Calculated properties

formula	symmetry	system	measured	theory	remark	result
FeSb	P6_3/mmc	-	-	LDA	-	density of states N(E) averaged over approximately EF ± 0.2 eV 1.053 states/eV per atom; mean Fermi velocity ⟨vF⟩ 2.759 10⁵ m/s; degree of spin polarisation around EF -46.62 %; largest local spin magnetic moment μ_spin 1.401 Bohr magnetons
ordered Ti5Ge2.5Si0.5	Amm2	-	-	PBEsol	-	heat of formation -0.78 eV per atom
sinoite (Si2N2O)	-	at 8 GPa	-	PET-OMAD-S (machine-learned potential)	without LO-TO splitting	maximum zone-center phonon frequency (no LO-TO splitting) 1060 cm^-1
ordered Al0.5Ga0.5N	R3m	-	-	PBE	-	lattice parameter a 3.164 Å; unit-cell edge length c 15.50 Å; mass per unit volume 4.622 g/cm3; mean nearest-neighbour distance 1.918 Å
AlInGa6Sb8	F-43m	+3% (110) biaxial strain	-	r²SCAN	-	strain energy 17.57 meV atom⁻¹; mean biaxial stress (tension positive) 3.039 GPa
InGa4Al3Sb8	R3m	-1.2% (10-10) biaxial strain	-	PBEsol	-	strain energy 2.849 meV atom⁻¹; mean biaxial stress (tension positive) -1.237 GPa
LaRh2Ge2	I4/mmm	-	-	LDA	-	density of states N(E) averaged over approximately EF ± 0.2 eV 0.534 states/eV per atom
NaAgCl2	P3m1	-	-	PBE	-	heat of formation -1.14 eV per atom
InS	-	free-standing 2D crystal, +1.6% in-plane uniaxial strain perpendicular to the shortest lattice vector	-	PBEsol	doubtful	hole conductivity effective mass (directional harmonic mean) 3.715 mₑ
ordered InP0.5As0.5	P-4m2	-	-	PET-OMat-S (machine-learned potential)	-	volume 28.0 Å^3/atom
Nb3Sb	Pm-3n	-2.4% (001) biaxial strain	unstrained Nb3Sb (Pm-3n): volume 18.24 Å³/atom (diffraction)	LDA	-	volume 17.1 Å^3/atom
TaW2MoSe8	P3m1	-3.6% biaxial strain in (0001), no Poisson relaxation	-	GFN1-xTB (tight binding)	-	density of states N(E) averaged over approximately EF ± 0.4 eV 0.316 states/eV per atom; strain energy 29.38 meV atom⁻¹; mean biaxial stress (tension positive) -7.104 GPa
KCaBr2I	Pmma	-	-	MACE-MPA-0 (machine-learned potential)	-	lowest optical phonon frequency at Γ (imaginary shown as negative) -40.50 cm^-1
Y2Sc2AlN5	Cm	-	-	revPBE	-	theoretical band gap Eg 0.46 eV
Sc2AlInN4	Pmm2	-2.4% (001) biaxial strain	-	PBEsol	-	largest N–ligand distance in the first coordination shell 2.338 Å; lattice strain Δd/d0 of the (001) planes 1.445 %
CoSbS2Te2	P-6m2	-	-	r²SCAN	-	density of states N(E) averaged over approximately EF ± 0.2 eV 0.519 states/eV per atom
Ge2SbPO	Cm	-2.25% biaxial strain in (100), no Poisson relaxation	-	HSE06	-	theoretical band gap Eg 0.00 eV
wurtzite CdSe	-	+3% uniaxial deformation along [11-20]	-	MACE-MPA-0+D3(BJ) (machine-learned potential)	without LO-TO splitting	maximum zone-center phonon frequency (no LO-TO splitting) 174 cm^-1
BAs	P6_3/mmc	-	BAs (zinc blende, F-43m): highest zone-centre phonon 698 cm⁻¹ (single crystal, 294 K, Raman spectroscopy)	LDA	without LO-TO splitting	maximum zone-center phonon frequency (no LO-TO splitting) 843 cm^-1
ordered Mg0.75Hg0.25O	Cmmm	-2.25% (100) biaxial strain	-	HSE06@PBE	-	theoretical lowest direct bandgap 2.532 eV
fcc Ti	-	-	Ti (P63/mmc): volume 17.64 Å³/atom (diffraction)	LDA	-	volume 16.0 Å^3/atom
KNaH4N2	Pm	at 4.5 GPa	-	LDA	doubtful: the cell isn't fully relaxed	hole conductivity effective mass (directional harmonic mean) 1.074 mₑ
Pb3SnTi2O9	P4mm	-	-	PBEsol	-	volume 12.9 Å^3/atom
InSbSe2Te	R3m	with the lattice vectors of BiSbSe2Te	-	PET-OMAD-S+D3(BJ) (machine-learned potential)	without LO-TO splitting	maximum zone-center phonon frequency (no LO-TO splitting) 186 cm^-1